Computed values

Sr3Ga3Ge2SbO14 (P321)
functional: HSE06
computed direct band gap: 5.16 eV
computed electronic band gap Eg with SOC included: 5.04 eV

Ca2La2MgTi3O12 (No. 1)
functional: HSE06
computed direct band gap: 3.97 eV
computed electronic band gap Eg with SOC included: 3.95 eV
mass density: 5.10 g/cm3
signed distance to the hull of all other phases (positive above): 14 meV/atom

tungstenite (tungsten disulfide) (No. 194)
functional: HSE06
computed direct band gap: 2.28 eV
computed electronic band gap Eg with SOC included: 1.47 eV
observed: smallest direct gap = 1.97 eV (spectroscopic ellipsometry), band gap = 1.35 eV (layer-type)

Ta3SI4Cl3 (No. 156)
functional: HSE06+D3
computed direct band gap: 1.70 eV
computed electronic band gap Eg with SOC included: 1.65 eV
mass density: 6.94 g/cm3
signed distance to the hull of all other phases (positive above): 5 meV/atom

Zn3AlAsS3 (No. 160)
functional: HSE06
computed direct band gap: 2.18 eV
computed electronic band gap Eg with SOC included: 2.08 eV

barium strontium oxide Ba5SrO6 (No. 12)
functional: PBEsol
computed direct band gap: 1.98 eV
computed electronic band gap Eg with SOC included: 1.94 eV

BaCaSn intermetallic (No. 62)
functional: HSE06
computed direct band gap: 0.69 eV
computed electronic band gap Eg with SOC included: 0.58 eV

lanthanum molybdenum oxide La2Mo2O7 (No. 58)
functional: r²SCAN+U
computed direct band gap: 1.23 eV

barium gadolinium chloride BaGdCl5 (No. 15)
functional: HSE06
computed direct band gap: 5.25 eV

CaTiO3 (R-3)
functional: HSE06
computed direct band gap: 5.47 eV
mass density: 3.74 g/cm3
signed distance to the hull of all other phases (positive above): 34 meV/atom
observed: CaTiO3 (orthorhombic perovskite, Pnma): smallest direct gap = 3.5 eV (Gamma-Gamma, approximate); CaTiO3 (perovskite, Pnma): density = 4020 kg/m³

ordered Cd0.8Zn0.2Se (No. 160)
functional: HSE06
computed direct band gap: 1.52 eV
computed electronic band gap Eg with SOC included: 1.38 eV
mass density: 5.43 g/cm3
signed distance to the hull of all other phases (positive above): 16 meV/atom

titanyl sulfate (No. 15)
functional: HSE06
computed direct band gap: 4.33 eV